DFT results

Calculations on ordered Mg<sub>0.25</sub>Zn<sub>0.75</sub>S<sub>0.75</sub>Se<sub>0.25</sub> (Amm2) (-1% (001) biaxial strain) with r²SCAN yield a calculated smallest direct gap of 2.492 eV.

Calculations on In<sub>3</sub>Al<sub>3</sub>As<sub>2</sub>Sb<sub>4</sub> (P3m1) (at the lattice parameters of In<sub>3</sub>Al<sub>3</sub>P<sub>2</sub>Sb<sub>4</sub>) with HSE yield a calculated smallest direct gap of 0.190 eV.

With HSE, we obtain for InGaZnO4 (R3m) (-3% biaxial strain in the (0001) plane) a calculated smallest direct gap of 2.983 eV. Experimentally, unstrained InGaZnO4 (R-3m) has a band gap of 3.27 eV (powder, optical gap).

Calculations on SrCu<sub>2</sub>O<sub>2</sub> (I4<sub>1</sub>/amd) (-2% [001] uniaxial strain) with B1WC yield a calculated smallest direct gap of 3.141 eV. Experimentally, unstrained SrCu2O2 (tetragonal, I41/amd) has a band gap of 3.3 eV (direct).